We ran HSE06@PBE on HfWO5 [I4mm] and found that its theoretical E$_{gap}$ is 3.28 eV.
We ran HSE06 hybrid DFT on YSc4In3N8 [Pm] (-2% biaxial strain in the (001) plane) and found that its theoretical E$_{gap}$ is 2.20 eV.
We ran HSE06 hybrid DFT on Al5InN6 [P31m] (+3% biaxial strain in the (0001) plane) and found that its theoretical E$_{gap}$ is 3.71 eV.
When N$_{3}$Nb$_{2}$Ti [P-3m1] is calculated with DFT-LDA, the theoretical E$_{gap}$ is 0.00 eV.
We ran r2SCAN meta-GGA on Al4PN3 [P-43m] (remark: doubtful: the gap is so narrow that the bands may be crossed or inverted) and found that its theoretical E$_{gap}$ is 0.12 eV.
When GaS (gallium(II) sulfide) [R-3m] is calculated with HSE06@PBE, the theoretical E$_{gap}$ is 2.33 eV. Experiment gives GaS (3-layer polytype, R-3m) a band gap of 2.55 eV (film, room-temperature photoluminescence).
We ran r2SCAN meta-GGA on Cu$_{2}$Sb$_{2}$Sr [P4/nmm] ((001) plane strained biaxially by +0.5%) and found that its theoretical E$_{gap}$ is 0.00 eV. Measurements on unstrained Cu2Sb2Sr (P4/nmm) find a band gap of 0 eV (a metal, no gap).
When orthorhombic zinc germanium nitride ((001) in-plane biaxial strain of +2.4%, no out-of-plane cell relaxation) is calculated with DFT (PBE), the theoretical E$_{gap}$ is 1.43 eV. Experiment gives unstrained ZnGeN2 (Pna21) a band gap of 3.3 eV (approximate value).